Computed values

crystal & space group & case & method & remark & result & experiment \\
\hline
AgAu4Ni & P4/mmm & - & DFT-HSE06 & - & calculated band gap 0.00 eV & - \\
Cu13Au2 & P-1 & - & DFT-PBEsol & - & formation energy 0.00 eV/atom & - \\
In4Mg7Ca3 & P-1 & yttrium substituting for calcium (Y_Ca) (18-fold site), 1 of 6 replaced & DFT-HSE06 & - & density of states within about 0.4 eV of the Fermi level 0.371 states/eV per atom & - \\
Ti2NbAl3 & Cmmm & Zn substituting for Al (next to 4 Al, 2 Nb and 6 Ti), 1 in 18 & SevenNet-0 (machine-learned potential) & - & substitution energy 0.39 eV & - \\
SrAs & P-6m2 & (11-20) surface, 7.2 Å film & r2SCAN+SOC & doubtful: it includes the strain energy of another functional's geometry & surface energy 0.90 J/m2 & - \\
Sc2YCaSe4 & P2/m & - & r2SCAN+SOC & - & density of states within about 0.4 eV of the Fermi level 0.502 states/eV per atom & - \\
PtIrScMg & P4mm & neutral magnesium-site vacancy (V_Mg), supercell of 32 atoms & DFT-r2SCAN & - & density of states within about 0.4 eV of the Fermi level 0.266 states/eV per atom & - \\
CdAg2SiS3Se & Cm & iodine substituting for selenium (I_Se), 1 of 4 replaced & SevenNet-l3i5 (machine-learned potential) & - & substitution energy 0.30 eV & - \\
GaZnPdSr & R3m & neutral palladium-site vacancy (V_Pd), supercell of 32 atoms & DFT-r2SCAN & - & density of states within about 0.4 eV of the Fermi level 0.457 states/eV per atom & - \\
ZnMnCr2F8 & C2/m & - & vdW-DF2 & not the ground state & largest spin moment on one atom 4.562 μB & - \\
Pt3Pd3Ge2Si & P-6 & - & DFT (LDA) & doubtful: it includes the strain energy of another functional's geometry & formation energy -0.57 eV/atom & - \\
AuRhIrLa2 & Pm & - & r2SCAN-L & - & volume 23.7 Å³/atom & - \\
Ta4IrRhNi16 & P-1 & - & MACE-MPA-0 (machine-learned potential) & - & transverse speed of sound in a polycrystal 2.726 km/s; elastic Debye temperature 392.8 K & - \\
CoFe6(0001) slab & R-3m & 5.7 Å slab & BEEF-vdW & - & density of states within about 0.2 eV of the Fermi level 0.883 states/eV per atom; spin polarisation near the Fermi level -64.88 %; largest spin moment on one atom 2.849 μB & - \\
Zn4AgCa2Ge3 & P-4m2 & neutral germanium-site vacancy (V_Ge) (5-fold site), supercell of 30 atoms & DFT-r2SCAN & - & mean outward shift of the defect site's first shell of neighbours -0.123 Å; largest shift of a host atom 0.170 Å & - \\
Hf2ZrTaS8 & Cm & - & OFR2 & - & density of states within about 0.4 eV of the Fermi level 0.290 states/eV per atom & - \\
AuNi2Pt3(110) slab & P4/mmm & 7.7 Å slab & PBEsol+DMFT & - & largest lasting moment of a d shell in the paramagnet 0.567 μB; largest instantaneous moment of a d shell 1.078 μB; mass enhancement of the quasiparticles 1.764 & - \\
ZnPt2Sc(110) slab & P4/mmm & 7.0 Å slab & DFT-PBEsol & - & density of states within about 0.2 eV of the Fermi level 0.321 states/eV per atom & - \\
Zn3Zr(0001) slab & P63/mmc & 10.8 Å slab & HISS & - & calculated band gap 0.00 eV & - \\
In5Pt(100) slab & I4/mcm & 10.5 Å slab & HISS & - & calculated band gap 0.00 eV & - \\
Ga2PdLaSi(010) slab & Imm2 & 12.6 Å slab & r2SCAN+SOC & - & work function 3.83 eV & - \\
BiSeI & P21/m & 2D slab, 3L & TASK & - & electron affinity 4.00 eV & BiSeI (Pnma): electron affinity 4.1 eV (film, UPS ionisation energy minus the measured optical gap) \\
Zn3Ni7 & C2/m & - & DFT-r2SCAN & doubtful & volume 11.1 Å³/atom & - \\
CuV3 & Pm-3n & neutral antisite vanadium on the copper sublattice, supercell of 32 atoms & DFT-r2SCAN & - & density of states within about 0.4 eV of the Fermi level 1.085 states/eV per atom; spin polarisation near the Fermi level 11.40 %; net spin moment of the cell 9.93 μB; largest spin moment on one atom 0.508 μB & - \\
Al7MgSr2 & P-4m2 & germanium substituting for aluminum (Ge_Al) (site 3 of 5), 1 of 28 replaced & DFT (LDA) & - & density of states within about 0.4 eV of the Fermi level 0.290 states/eV per atom & - \\
CsPbCl2Br & P4/mbm & - & r2SCAN+D3(BJ) & doubtful: it includes the strain energy of another functional's geometry & formation energy -1.77 eV/atom & - \\
Cu2AgPS4 & Pmn21 & zirconium substituting for silver (Zr_Ag), 1 of 4 replaced & DFT (LDA) & doubtful: the moment doesn't fit the electron count, so bands are partly filled on this k-mesh & net spin moment of the cell 0.516 μB; largest spin moment on one atom 0.123 μB & - \\
V4WRu & Cmmm & (100) surface, 6.3 Å film & DFT-PBEsol & - & calculated band gap 0.00 eV & - \\
D019 Ti3Sn & P63/mmc & - & DFT (LDA) & - & formation energy -0.36 eV/atom & - \\
CuPS & Pnma & (010) surface, 8.8 Å film & MS-PBEl & - & density of states within about 0.2 eV of the Fermi level 0.360 states/eV per atom & - \\
HfAuZn4 & Cmmm & - & GAM & - & calculated band gap 0.00 eV & - \\
Ni3Se4O10Cl2 & C2/m & gallium substituting for selenium (Ga_Se), 1 of 8 replaced & r2SCAN+rVV10 & not the ground state & net spin moment of the cell 11 μB; largest spin moment on one atom 1.664 μB & - \\